Computed values

When W5B21 [P63/m, No. 176] is calculated with optB86b-vdW, the B_0 is 285 GPa.
We ran vdW-DF-cx, Reuss's bound, as under hydrostatic pressure on 1T-TiSe2 and found that its B_0 is 37 GPa.
We ran MS2 on C15 Al2Ca and found that its B_0 is 60 GPa. In the lab, it shows a bulk modulus of 47 GPa.
We ran AM05 on Na3Li(SO4)2·6H2O [R3c, No. 161] and found that its B_0 is 28 GPa.
When L12 Cu3Au [Pm-3m] is calculated with DFT (LDA), the B_0 is 191 GPa. In the lab, Cu3Au (Pm-3m) shows a bulk modulus of 152 GPa.
We ran rVV10 on hcp Ho and found that its B_0 is 45 GPa. Measurements on it find a bulk modulus of 40.2 GPa (CRC handbook value).
We ran vdW-DF3-opt2, Reuss's bound, as under hydrostatic pressure on dolomite CaMgC2O6 [R-3, No. 148] and found that its B_0 is 92 GPa. When CaMgC2O6 (R-3) is measured, the bulk modulus is 94.9 GPa (dolomite).
When CdI2-type CoBr2 is calculated with r2SCAN+D3, Reuss's bound, as under hydrostatic pressure (remark: D3 may have made this false), the B_0 is 21 GPa. Experimentally, it has a bulk modulus of 24.9 GPa.
We ran SCAN on rock-salt CrN [Fm-3m] and found that its B_0 is 282 GPa. When it is measured, the bulk modulus is 257 GPa (powder, 300 K, synchrotron X-ray diffraction in a large-volume press).
When BeAlSiO4(OH) [P21/c] (on the r2SCAN structure) is calculated with AFQMC, under hydrostatic pressure (remark: in a supercell of 36 atoms, carried to the infinite crystal by the RPA), the B_0 is 156 GPa. In experiments on BeAlSiO4(OH) (P21/c), the bulk modulus is 159 GPa (euclase, single crystal, isothermal, pressure derivative assumed 4, static compression).
When diopside (MgCaSi2O6) is calculated with r2SCAN+rVV10, the B_0 is 121 GPa. In experiments on it, the bulk modulus is 114.4 GPa (diopside, 298 K, isothermal).
When C15 Cr2Zr [Fd-3m, No. 227] is calculated with RPBE, the B_0 is 171 GPa. In experiments on Cr2Zr (Fd-3m), the bulk modulus is 162 GPa (C15).
We ran HSE06+D3 on rock-salt MgS [Fm-3m, No. 225] and found that its B_0 is 88 GPa. Experiment gives it a bulk modulus of 78.9 GPa (powder, high-pressure equation of state).
When chalcopyrite CdGeAs2 [I-42d] (on the r2SCAN+rVV10 structure) is calculated with AFQMC, under hydrostatic pressure (remark: in a supercell of 8 atoms, carried to the infinite crystal by the RPA), the B_0 is 73 GPa. As measured, it has a bulk modulus of 69.7 GPa.
We ran PBE0, Reuss's bound, as under hydrostatic pressure on Li2B4O7 [I41cd, No. 110] and found that its B_0 is 37 GPa.
We ran optB88-vdW on zhangpeishanite (BaClF) and found that its B_0 is 48 GPa. As measured, BaClF (P4/nmm) has a bulk modulus of 45 GPa (powder, high-pressure X-ray diffraction).
We ran BLYP on hcp Os and found that its B_0 is 347 GPa. Measurements on it find a bulk modulus of 395 GPa (hexagonal, helium pressure medium, high-pressure X-ray diffraction).
When Zr2SnC MAX phase [P63/mmc] is calculated with rev-vdW-DF2, the B_0 is 135 GPa.
We ran LAK on Co3O4 [Fd-3m, No. 227] and found that its B_0 is 221 GPa. As measured, it has a bulk modulus of 190.5 GPa (polycrystal, 295 K, resonant ultrasound spectroscopy).
We ran DFT-PBE on LaPO4 [P21/c, No. 14] and found that its B_0 is 102 GPa. As measured, LaPO4 (P21/c) has a bulk modulus of 117 GPa (polycrystal).
We ran HSEsol on MgCa2Si2O7 [P-421m, No. 113] and found that its B_0 is 98 GPa. Experimentally, it has a bulk modulus of 99 GPa (powder, synchrotron X-ray diffraction below about 1.7 GPa).
When C16 NiZr2 is calculated with r2SCAN+D4, the B_0 is 124 GPa. Measurements on it find a bulk modulus of 119 GPa (CuAl2 (C16) type, extrapolated to 0 K).
We ran AM05 on delafossite PdCoO2 and found that its B_0 is 228 GPa. Measurements on it find a bulk modulus of 224 GPa (delafossite, 3rd-order Birch-Murnaghan fit, high-pressure XRD).
We ran HSEsol on Y-123 (Cu3YBa2O7) and found that its B_0 is 132 GPa. When Cu3YBa2O7 (Pmmm) is measured, the bulk modulus is 70.8 GPa (295 K, bulk YBCO with microcracks).
When Mg10Si3O18H4 [Pnn2, No. 34] is calculated with PET-MAD, Reuss's bound at 300 K, on a structure that the potential relaxed and DFT didn't, the B_0 is 136 GPa. In experiments on Mg10Si3O18H4 (superhydrous phase B, Pnnm), the bulk modulus is 132 GPa (300 K).
We ran PBE0 on C15 V2Hf [Fd-3m, No. 227] and found that its B_0 is 124 GPa. Experimentally, it has a bulk modulus of 117 GPa (sound velocity).
We ran DFT-r2SCAN on GdLiF4 [I41/a, No. 88] and found that its B_0 is 87 GPa. Experiment gives it a bulk modulus of 76 GPa (Birch-Murnaghan fit).
We ran PET-OMAD, Reuss's bound at 300 K, on a structure that the potential relaxed and DFT didn't on Be3Al2Si6O18 [P6/mcc] and found that its B_0 is 167 GPa. Measurements on Be3Al2Si6O18 (P6/mcc) find a bulk modulus of 176 GPa (beryl, single crystal, 298 K, adiabatic).
When Ru3Ba4O10 [Cmce, No. 64] is calculated with HSE06+D3, the B_0 is 118 GPa. In the lab, Ru3Ba4O10 (Cmce) shows a bulk modulus of 113.3 GPa (X-ray diffraction to 5.4 GPa).
We ran r2SCAN+rVV10 on orthorhombic GaLaO3 and found that its B_0 is 185 GPa. In the lab, it shows a bulk modulus of 165 GPa (second-order Birch-Murnaghan fit to published V-P data).
We ran DFT-r2SCAN on gamma′-AlNi3 and found that its B_0 is 203 GPa. In the lab, it shows a bulk modulus of 174 GPa.
When sphalerite ZnSe is calculated with vdW-DF3-opt2, the B_0 is 60 GPa. Measurements on ZnSe (F-43m) find a bulk modulus of 62 GPa (zincblende, ultrasonic).